| Compound | Space group | System | observed | Theory | Calculated minimum direct energy gap [eV] |
|---|---|---|---|---|---|
| K₄ZnBi₂ | C222₁, no. 20 | - | - | HSE06@PBE | 0.939 |
| La₂PbSnO₆ | R-3, no. 148 | - | - | HSE | 4.130 |
| WS₂ | P6₃/mmc, no. 194 | ε_biax = -2.4% in the (0001) plane | WS2 (P63/mmc): smallest direct gap 1.97 eV (roughly, as the A exciton's energy, at an unstated temperature, by spectroscopic ellipsometry, on exfoliated multilayer flakes) | LDA | 2.126 |
| Ca₂Ta₂O₇ | Fd-3m, no. 227 | +1.5% equibiaxial strain in (111), other strain components zero | - | HSE06@PBE | 4.288 |
| WO₃ | P-42₁m, no. 113 | uniaxial strain ∥ [110]: +1% | unstrained WO3 (P21/c): smallest direct gap 3.5 eV (direct optical gap, photoelectrochemical) | r²SCAN | 1.745 |
| CsPbSnI₅ | Fmmm, no. 69 | uniaxial strain ∥ [010]: -0.5% | - | GGA-PBE | 1.772 |
| MgZn₂S₃ | Pmn2₁, no. 31 | - | - | HSE06@PBE | 3.634 |
| HfGe₂SiO₈ | C2/m, no. 12 | - | - | HSE06@PBE | 4.513 |